Calculated properties

Within HSE, Zn2GeHfO6 in R3 (+1.6% biaxial strain in the (0001) plane) is found to have a calculated smallest direct gap of 4.544 eV.
AlB3N4 in Imm2 (at 4 GPa) was studied in HSE06@PBE, where its calculated smallest direct gap equals 4.274 eV.
Within HSE, HfSSe in P3m1 is found to have a calculated smallest direct gap of 2.391 eV.
Within TPSS, scheelite-type hafnium germanate is found to have a calculated smallest direct gap of 4.454 eV.
Within HSE, Ga8Se7S in Cm is found to have a calculated smallest direct gap of 1.730 eV.
Within HSE06@PBE, Sn3S5Se in P3m1 is found to have a calculated smallest direct gap of 1.917 eV.
Within B3LYP, Sr2TiGeO6 in Fm-3m (on the lattice of Sr2ZrGeO6) is found to have a calculated smallest direct gap of 4.358 eV.
cadmium tin oxide (CdSnO2) in P4mm was studied in HSE06@PBE, where its calculated smallest direct gap equals 1.627 eV.
niobium pentafluoride in I4/m (on the lattice of BiF5) was studied in GW (G0W0 from PBEsol), where its calculated smallest direct gap equals 8.299 eV.
In experiments on K3Sb (P63/mmc), the band gap is 1.1 eV (α). potassium antimonide in P6_3/mmc was studied in GW (G0W0 from PBE), where its calculated smallest direct gap equals 0.776 eV.
GeSi7C8 in P3m1 was studied in HSE06@PBE, where its calculated smallest direct gap equals 4.375 eV.
2H-SiGe was studied in GW (G0W0 from LDA), where its calculated smallest direct gap equals 0.853 eV.
Within HSE06@PBE, Cd8S7Se in P3m1 is found to have a calculated smallest direct gap of 1.485 eV.
hafnium tin oxide (HfSn3O8) in I-42m (on the lattice of HfZr3O8) was studied in GLLB-SC, where its calculated smallest direct gap equals 4.088 eV.
Mg6S4SeTe in P3m1 was studied in HSEsol, where its calculated smallest direct gap equals 1.962 eV.
An isolated sheet of tin bismuth telluride (SnBi2Te4) was studied in GGA-PBEsol, where its calculated smallest direct gap equals 0.998 eV.
In experiments on unstrained YbMg2Bi2 (P-3m1), the band gap is 0.3 eV (powder, thermal gap from Arrhenius fit of intrinsic resistivity). intermetallic YbMg2Bi2 in P-3m1 (-2.4% biaxial strain in the (0001) plane) was studied in GGA-PBE (remark: 4f levels left out), where its calculated smallest direct gap equals 0.460 eV.
LuSbPNF2 in Pm (+2.4% biaxial strain in the (010) plane) was studied in GGA-PBE (remark: doubtful: the gap is so narrow that the bands may be crossed or inverted), where its calculated smallest direct gap equals 0.125 eV.
Within GW (G0W0 from PBE), LaYO3 in P3m1 is found to have a calculated smallest direct gap of 6.092 eV.
Within AM05, tetragonal lanthanum vanadate is found to have a calculated smallest direct gap of 3.014 eV.
When GaS (P63/mmc) is measured, the smallest direct gap is 2.83 eV (single crystal, 298 K, E0 reflection peak at zone centre, possibly excitonic, same for both polarizations). Within GW (G0W0 from PBE), β-gallium(II) sulfide in P6_3/mmc (started as P63/mmc) is found to have a calculated smallest direct gap of 2.769 eV.
Measurements on PbSnO3 (Fd-3m) find a band gap of 2.8 eV (powder, UV-vis diffuse reflectance). Within HSE, cubic perovskite lead metastannate in Pm-3m (started as Pm-3m) is found to have a calculated smallest direct gap of 3.235 eV.
When YTaO4 (C2/c) is measured, the band gap is 5.0 eV (transmittance). M'-yttrium tantalate in P2/c was studied in RPBE, where its calculated smallest direct gap equals 4.474 eV.
An isolated sheet of MoW3S2Se6 (-1% biaxial strain in its plane) was studied in GGA-PBEsol, where its calculated smallest direct gap equals 1.586 eV.